Simulation summary

When zinc-blende cadmium(II) telluride ([001]–[110] shear strain: +2.25%) is calculated with DFT (PBEsol) (remark: without LO-TO splitting), the highest Γ-point phonon frequency is 142 cm⁻¹. Experiment gives unstrained CdTe (F-43m) a highest zone-centre phonon of 141 cm⁻¹ (Raman scattering). We ran PET-OMAD-S (machine-learned potential) on TlBiSTe in R3m (on the lattice of KBiSTe) (remark: without LO-TO splitting) and found that its highest Γ-point phonon frequency is 179 cm⁻¹.